DFT results

PBEsol gives Cd2SrIrO6 in Fm-3m a volume of 14.7 Å^3/atom.
vdW-DF2 predicts that Ag3Ca2Ga3 in Pm, #6 (remark: doubtful: it includes the strain energy of another functional's geometry) has a heat of formation of -0.26 eV atom⁻¹.
PBE+D3(BJ) predicts that AlAs6B3Ga2 in Amm2, #38 has a density of states N(E) averaged over approximately EF ± 0.4 eV of 0.072 states/eV per atom.
PBE+U gives Co2O4Zr in P41, #76 a net spin moment of 0.00 μB per atom.
WC gives a sheet of MoZrTaS6 (on the lattice of MoZrTaSe6) a net spin moment of 0.23 μB per atom.
PBE+D3(BJ) gives 1T-NbSe2 in P-3m1 (remark: without LO-TO splitting) a highest-frequency Γ mode without LO–TO splitting of 310 cm^-1.
MACE-MPA-0 (machine-learned potential) predicts that an atomically thin sheet of Fe2STe (uniaxial strain of +1.2% in the sheet plane, transverse to the shortest primitive vector) has an elastic strain energy of 0.557 meV/atom and a 2D uniaxial stress σ (positive in tension) of 0.450 N/m.
PBE predicts that a sheet of AlSb has an ionization energy of 4.99 eV.
PBEsol predicts that Al3AsPSb in Cm, #8 (under biaxial strain of +3% in the (001) plane) has a volume of 24.8 Å^3/atom.
PBE+D3(BJ) gives AlO3Sc in P3m1, #156 a frequency of the lowest Γ-point optical mode (negative values denote imaginary frequencies) of 133.3 cm^-1.
HSE06@PBE gives BGaN2 in P3m1, #156 a calculated min. direct gap of 2.171 eV.
SevenNet-l3i5 (machine-learned potential) predicts that C3GeSi2 in P3m1, #156 has a heat of formation of 0.13 eV atom⁻¹.
SCC-DFTB (tight binding) predicts that Ag (metallic silver) (uniaxially strained by +1.5% along [110]) has a volume of 19.3 Å^3/atom. Measurements on unstrained Ag (Fm-3m) find a volume of 16.87 Å³/atom (diffraction).
r2SCAN predicts that Fe3Ta in Fm-3m, #225 has a density of states N(E) averaged over approximately EF ± 0.2 eV of 0.625 states/eV per atom, a ⟨vF⟩ of 4.273 10⁵ m/s, a spin polarisation in the vicinity of the Fermi level of 20.64 % and a maximum local spin moment of 2.793 Bohr magnetons.
PET-OMat-S (machine-learned potential) predicts that Ga4Ta3Zr3 in Amm2, #38 (under biaxial strain of +0.8% in the (001) plane) has a volume of 18.5 Å^3/atom.
PBE gives CoCuTi2 in P4/mmm, #123 a unit-cell parameter a of 2.973 angstrom, a cell length c of 6.289 angstrom, a ρ_calc of 6.519 g/cm3, an average nearest-neighbour interatomic distance of 2.605 angstrom, a distance from titanium to the closest atom in its first coordination shell of 2.584 angstrom and a maximum first-shell Ti–neighbour separation r_max of 3.285 angstrom.